Simulation summary

vdW-DF-cx gives YB6 (Pm-3m) an elastic stiffness c33 of 459 GPa, an elastic stiffness c44 of 29.4 GPa and an elastic stiffness c66 of 29.4 GPa.
MS2 predicts that orthorhombic CuFe$_{2}$S$_{3}$ has an elastic stiffness c33 of 104 GPa, an elastic stiffness c44 of 23.4 GPa and an elastic stiffness c66 of 17.9 GPa.
r²SCANh gives C15 HfV2 (Fd-3m) an elastic stiffness c33 of 214 GPa, an elastic stiffness c44 of 50.1 GPa and an elastic stiffness c66 of 78.6 GPa. In the lab, HfV2 (Fd-3m) shows a C44 of 17 GPa (Laves C15, 200 K).
PBE gives Na$_{3}$Li(SO$_{4}$)$_{2}$·6H$_{2}$O (#161) an elastic stiffness c33 of 50.5 GPa, an elastic stiffness c44 of 13.0 GPa and an elastic stiffness c66 of 15.0 GPa.
MS2 predicts that zinc-blende CdTe (#216) has an elastic stiffness c33 of 51.5 GPa, an elastic stiffness c44 of 19.6 GPa and an elastic stiffness c66 of 19.6 GPa. Experiment gives it a C44 of 20.4 GPa (cubic).
vdW-DF2 gives zinc-blende BeTe an elastic stiffness c33 of 89.6 GPa, an elastic stiffness c44 of 46.0 GPa and an elastic stiffness c66 of 46.0 GPa.
PBE+U gives α-NiS (#194) an elastic stiffness c33 of 160 GPa, an elastic stiffness c44 of 30.5 GPa and an elastic stiffness c66 of 41.0 GPa.
HSEsol gives ZB AsIn an elastic stiffness c33 of 91.0 GPa, an elastic stiffness c44 of 41.0 GPa and an elastic stiffness c66 of 41.0 GPa. When it is measured, the C44 is 39.5 GPa (zincblende).
vdW-DF2 gives CrO$_{2}$Pd (#166) an elastic stiffness c33 of 404 GPa, an elastic stiffness c44 of 45.0 GPa and an elastic stiffness c66 of 66.7 GPa.
PBEsol predicts that AlB2-type B$_{2}$Hf (#191) has an elastic stiffness c33 of 469 GPa, an elastic stiffness c44 of 276 GPa and an elastic stiffness c66 of 277 GPa.
r2SCAN gives Ca2CuO3 (Immm) an elastic stiffness c33 of 275 GPa, an elastic stiffness c44 of 112 GPa and an elastic stiffness c66 of 43.0 GPa.
HSE06 gives Al$_{2}$Mn$_{3}$O$_{12}$Si$_{3}$ (#230) an elastic stiffness c33 of 303 GPa, an elastic stiffness c44 of 91.7 GPa and an elastic stiffness c66 of 91.7 GPa. Experimentally, Al2Mn3O12Si3 (Ia-3d) has a C44 of 95.2 GPa (spessartite, garnet, single crystal, 298 K, 95 mol% spessartite).
optB88-vdW gives AlGdO$_{3}$ perovskite an elastic stiffness c33 of 367 GPa, an elastic stiffness c44 of 136 GPa and an elastic stiffness c66 of 150 GPa.
PBE+D3 predicts that NNaO$_{2}$ (#44) has an elastic stiffness c33 of 66.8 GPa, an elastic stiffness c44 of 13.3 GPa and an elastic stiffness c66 of 9.6 GPa.
PBEsol predicts that O$_{4}$SiZr (#141) has an elastic stiffness c33 of 466 GPa, an elastic stiffness c44 of 104 GPa and an elastic stiffness c66 of 46.3 GPa. As measured, it has a C33 of 490 GPa (zircon, single crystal, set iii of three), a C44 of 113.6 GPa (ultrasonic pulse superposition and phase comparison) and a C66 of 48.3 GPa (zircon, single crystal, 298 K, nonmetamict).
r²SCAN0 predicts that perovskite F$_{3}$KMg has an elastic stiffness c33 of 156 GPa, an elastic stiffness c44 of 52.7 GPa and an elastic stiffness c66 of 52.7 GPa. As measured, it has a C44 of 50 GPa (298 K, ultrasonic pulse superposition).
r²SCANh gives MnP-type NiSi an elastic stiffness c33 of 263 GPa, an elastic stiffness c44 of 133 GPa and an elastic stiffness c66 of 148 GPa.
MS2 predicts that tetragonal Si$_{2}$W (#139) has an elastic stiffness c33 of 575 GPa, an elastic stiffness c44 of 211 GPa and an elastic stiffness c66 of 214 GPa. Measurements on Si2W (I4/mmm) find a C33 of 552.3 GPa, a C44 of 211.6 GPa and a C66 of 217.5 GPa.
PBE gives tetragonal Br$_{5}$CsPb$_{2}$ an elastic stiffness c33 of 12.1 GPa, an elastic stiffness c44 of 5.6 GPa and an elastic stiffness c66 of 12.9 GPa.
LAK predicts that 3C-CSi has an elastic stiffness c33 of 419 GPa, an elastic stiffness c44 of 266 GPa and an elastic stiffness c66 of 266 GPa. As measured, it has a C44 of 256 GPa (cubic).
r²SCAN+D4 gives Ca$_{5}$FO$_{12}$P$_{3}$ (#176) an elastic stiffness c33 of 200 GPa, an elastic stiffness c44 of 34.9 GPa and an elastic stiffness c66 of 52.6 GPa. As measured, Ca5FO12P3 (P63/m) has a C33 of 180.5 GPa (fluorapatite, single crystal, 298 K, natural crystal, ultrasonic pulse superposition), a C44 of 41.5 GPa (fluorapatite, single crystal, 298 K, natural crystal, ultrasonic pulse superposition) and a C66 of 49.5 GPa (fluorapatite, single crystal, 298 K, natural crystal, ultrasonic pulse superposition).
MS2 gives half-Heusler CoHfSb an elastic stiffness c33 of 306 GPa, an elastic stiffness c44 of 81.5 GPa and an elastic stiffness c66 of 81.5 GPa.
LDA gives rock-salt SY an elastic stiffness c33 of 278 GPa, an elastic stiffness c44 of 24.7 GPa and an elastic stiffness c66 of 24.7 GPa. Experimentally, it has a C44 of 30 GPa.
OFR2 gives zinc-blende AlSb an elastic stiffness c33 of 85.2 GPa, an elastic stiffness c44 of 39.4 GPa and an elastic stiffness c66 of 39.4 GPa. As measured, it has a C44 of 40.76 GPa.